Simulation summary

When AsOBr in P4/nmm, no. 129 is calculated with r2SCAN+D3(BJ), the density is 5.404 g/cm³, the mean distance to the nearest neighbour is 2.389 Å, the lattice constant a is 3.567 Å, the lattice constant c is 8.249 Å and the mean distance from the As site to its 4 nearest neighbours is 2.101 Å.
We ran optB86b-vdW on Al₅NAs₄ in Imm2, no. 44 and found that its density of states within about 0.2 eV of the Fermi level is 0.013 states/eV per atom.
When L12 CrPt₃ in Pm3̄m, no. 221 (under biaxial strain of +2.25% in the (110) plane) is calculated with MS2, the net magnetic moment is 0.7 μB per atom. Experimentally, CrPt3 (Pm-3m) has a net moment of 0.63 μB/atom (from the magnetisation, on an annealed alloy).
We ran MACE-MPA-0 (machine-learned potential) on CsRbK₂CdAs₂ in R3m, no. 160 and found that its bulk modulus is 13 GPa.